formula, space group, measured, theory, remark, calculated band gap [eV]
tetragonal CuAlP4 (copper aluminum phosphide), #76, -, HSE06, -, 1.59
tetragonal Th2O3Te, #129, -, HSE06, -, 1.66
rhombohedral ZrTiC2 (zirconium titanium carbide), #166, -, r²SCAN, -, 0.00
BiBeSiBO6, Pca21, -, HSE06, -, 5.35
trigonal NaSbTe2, #164, "NaSbTe2 (alloy, Fm-3m): band gap = 0.47 eV", HSE06, -, 1.04
orthorhombic tellurium(VI) oxide, #63, "TeO3 (VF3-type rhombohedral (phase I, beta-TeO3), R-3c): band gap = 3.25 eV (powder)", HSE06, -, 2.66
Ti5B2O3, Cmmm, -, r²SCAN, -, 0.00
trigonal intermetallic Ni20Pt9, #147, -, r²SCAN, -, 0.00
orthorhombic Cu2NiSiS4, #42, -, HSE06, -, 1.35
Nd4PoTe5, Pmc21, -, HSE06, 4f levels left out, 0.36
EuCdZn6Ni8(CN)32, I-4, -, r²SCAN, -, 0.56
monoclinic LiLu2CuSe4 (lithium lutetium copper selenide), #10, -, HSE06, -, 1.94